DFT results

DFT-r2SCAN predicts that In2GaSb3 (010) (Imm2) (13.5 Å film) has an ionization potential of 4.63 eV.
revPBE predicts that the (11-20) surface of Al2PAs (R3m) (9.9 Å film) has an ionization potential of 5.41 eV.
DFT-PBEsol gives ordered Sc0.6In0.4N (100) (C2/m) (14.0 Å film) an ionization potential of 3.84 eV.
LDA+SOC gives a nanosheet of 3R-WS2 (3 layers) (remark: doubtful) an ionization potential of 5.24 eV. Experiment gives WS2 (R3m) an ionisation energy of 5.74 eV (film, 1 layer).
DFT-PBEsol gives In3AlP2As2 (010) (Cm) (10.4 Å film) an ionization potential of 5.14 eV.
DFT-PBE predicts that a nanosheet of ordered W0.5Mo0.5S2 has an ionization potential of 5.81 eV.
LAK gives the (100) surface of β-GaAlO3 (C2/m) (11.8 Å film) an ionization potential of 7.23 eV.
SCAN predicts that Sc2GaAlN4 (110) (P4/mmm) (4.3 Å film) has an ionization potential of 3.81 eV.
RPBE gives a nanosheet of AlBN2 an ionization potential of 5.22 eV.
DFT-r2SCAN gives AlAs (110) (8.0 Å film) an ionization potential of 5.66 eV. In the lab, AlAs (F-43m) shows an ionisation energy of 6 eV.
HSE06@PBE predicts that ferroelectric orthorhombic ZrO2 (100) (10.6 Å film) has an ionization potential of 8.33 eV.
DFT-PBEsol gives ordered Mg0.5Zn0.5O (11-20) (R-3m) (4.5 Å film) an ionization potential of 4.33 eV.
RPBE predicts that ordered In0.5Sc0.5N (010) (Pna21) (7.0 Å film) has an ionization potential of 3.99 eV.
PBEsol+D3(BJ) gives a nanosheet of α-SnO (1 layer) an ionization potential of 5.27 eV. In the lab, SnO (P4/nmm) shows an ionisation energy of 4.65 eV (film, p-type, measured in air, photoelectron spectroscopy in air).
DFT-PBE predicts that the (11-20) surface of ScAlCTe (R3m) (7.6 Å film) has an ionization potential of 4.16 eV.
DFT-PBE predicts that the (001) surface of strontianite (SrCO3) (Pnma) (4.3 Å film) has an ionization potential of 4.94 eV.
rSCAN gives a nanosheet of ordered Hf0.5Zr0.5Se2 (P2/c) (1 layer) an ionization potential of 5.97 eV.
HSE06@PBE gives the (100) surface of B3N2P (Imm2) (4.1 Å film) an ionization potential of 6.45 eV.
DFT (LDA) gives a nanosheet of rhombohedral SbI3 (2 layers) an ionization potential of 6.04 eV.
DFT-PBE predicts that MgCd2SeTe2 (010) (Cm) (11.2 Å film) has an ionization potential of 5.58 eV.
PBEsol+SOC predicts that a (111) surface slab of Rb2S (about 9 Å thick, with K for the outermost Rb) has an ionization potential of 3.34 eV.
DFT (LDA) predicts that ordered Ga0.5Al0.5Sb (010) (Cm) (6.6 Å film) has an ionization potential of 4.85 eV.
rev-vdW-DF2 gives a sheet of GeSb2Te4 (R3m) (1 layer) (remark: doubtful) an ionization potential of 4.76 eV.
rev-vdW-DF2 predicts that a nanosheet of BN (P-6m2) (3 layers) has an ionization potential of 5.97 eV.
DFT-r2SCAN gives 3C-AlN (110) (13.9 Å film) an ionization potential of 5.86 eV. In the lab, AlN (P63mc) shows an ionisation energy of 9.5 eV (air-exposed epitaxial film, unchanged after sputter and anneal, synchrotron ARUPS).
DFT-PBE gives the (100) surface of Ta2Nb3N5 (C2) (5.2 Å film) an ionization potential of 3.36 eV.
DFT-r2SCAN gives the (111) surface of cubic Ag2O (Pn-3m) (5.4 Å film) an ionization potential of 5.39 eV.
DFT-PBE gives SrGaSiH (11-20) (P3m1) (6.3 Å film) an ionization potential of 3.99 eV.
DFT-PBEsol predicts that the (11-20) surface of CdZn3O4 (P3m1) (6.6 Å film) has an ionization potential of 6.00 eV.
HSE06@PBE gives 2H-GaAs (11-20) (4.0 Å film) an ionization potential of 5.87 eV. In the lab, GaAs (F-43m) shows an ionisation energy of 5.4 eV.
vdW-DF-cx predicts that ordered Ga0.8Al0.2P (11-20) (R3m) (3.8 Å film) has an ionization potential of 5.51 eV.
r2SCAN+rVV10 gives ordered Sn0.5Ge0.5O2 (010) (Cmmm) (13.3 Å film) an ionization potential of 7.81 eV.